DFT results

antiperovskite Sc3InB (space group Pm-3m) was studied in r2SCAN, where its formation energy equals -0.49 eV/atom.

MgNb2Si2 (space group P4/mbm) was studied in PBEsol, where its formation energy equals -0.49 eV/atom.

InPb (space group I41/amd) was studied in r2SCAN, where its formation energy equals 0.02 eV/atom. In experiments on InPb (alloy, Fm-3m), the formation enthalpy is 2.594 kJ/mol (315 K, liquid tin solution calorimetry).

RbAlSiTe4 (space group P4/nbm) was studied in r²SCAN+rVV10, where its formation energy equals -0.59 eV/atom.

Within r2SCAN, NaCaSb (space group Pnma) is found to have a formation energy of -0.93 eV/atom.

Within r2SCAN, CaPb2S3 (space group P-3m1) is found to have a formation energy of -1.25 eV/atom.

CuTeSeCl (space group P21/c) was studied in r²SCAN+rVV10, where its formation energy equals -0.40 eV/atom.

Within rev-vdW-DF2, As2TeI (space group R-3m) is found to have a formation energy of -0.06 eV/atom.

Ag2PdI6 (space group C2/m) was studied in r²SCAN+rVV10, where its formation energy equals -0.14 eV/atom.

Ga2GeSe2 (space group P3m1) was studied in optB86b-vdW, where its formation energy equals -0.44 eV/atom.

LiNi2Al4 (space group R-3m) was studied in r2SCAN, where its formation energy equals -0.49 eV/atom.

Within r²SCAN+D4, ZnGeClF3 (space group Pmn21) is found to have a formation energy of -2.06 eV/atom.

Na2ZnSi5 (space group I-42d) was studied in PBE, where its formation energy equals -0.02 eV/atom.

Within r2SCAN, CaYbSn2 (space group P4/mmm) is found to have a formation energy of -0.70 eV/atom.

SrCu4P3 (space group P4/mmm) was studied in r2SCAN, where its formation energy equals -0.46 eV/atom.

Within r2SCAN, Li2MgBr4 (space group Pc) is found to have a formation energy of -1.70 eV/atom.

Within r2SCAN, Ba2As (space group P-3m1) is found to have a formation energy of -1.09 eV/atom.

Within r²SCAN+rVV10, Ga3Al2SbAs4 (space group Cm) is found to have a formation energy of -0.44 eV/atom.

Within r²SCAN+rVV10, Sr4N2HCl (space group R-3m) is found to have a formation energy of -1.28 eV/atom.

Rb2Pb2O3 (space group R32) was studied in HSE06, where its formation energy equals -1.18 eV/atom.

AgLuTe2 (space group R-3m) was studied in r2SCAN, where its formation energy equals -0.95 eV/atom.

Within r2SCAN, Hg2SnS4 (space group I-4) is found to have a formation energy of -0.30 eV/atom.

lutetium trichloride (space group R-3) was studied in HSE06+D3, where its formation energy equals -2.52 eV/atom. In experiments on LuCl3 (C2/m), the formation enthalpy is -227.9 kcal/mol (298 K).

Within r2SCAN, SrVO2N (space group P4mm) is found to have a formation energy of -2.38 eV/atom.